Calculated properties

DFT (PBE) predicts that GaMo4Se8 (Imm2) has a formation energy of -0.59 eV/atom. r2SCAN+rVV10 predicts that RaMnO2 (Cmcm) has a formation energy of -2.35 eV/atom. r2SCAN meta-GGA gives Mn4FeRh (Cmmm) a formation energy of -0.15 eV/atom. r2SCAN meta-GGA predicts that SrPd2GaAl (I4mm) has a formation energy of -0.73 eV/atom. r2SCAN+rVV10 predicts that CsMn2F6 (P41212) has a formation energy of -3.02 eV/atom. DFT (PBE) gives Lu4Ta2O11 (P-1) a formation energy of -3.28 eV/atom. r2SCAN+D4 gives BiBO3 (R-3c) a formation energy of -2.00 eV/atom. Experimentally, V2O3 (R-3c) has a formation enthalpy of -1219 kJ/mol, or -2.526 eV/atom (298 K, Kubaschewski thermochemical tables). DFT (PBE) gives V2O3 (I41/amd) a formation energy of -1.78 eV/atom. DFT (PBE) predicts that LaNiGeH (Cc) has a formation energy of -0.64 eV/atom. r2SCAN meta-GGA predicts that CaGeF6 (Pna21) has a formation energy of -3.28 eV/atom. r2SCAN+U gives TlNiCo3O8 (C2/m) a formation energy of -0.98 eV/atom. r2SCAN+U gives CrHfF6 (P-1) a formation energy of -3.54 eV/atom.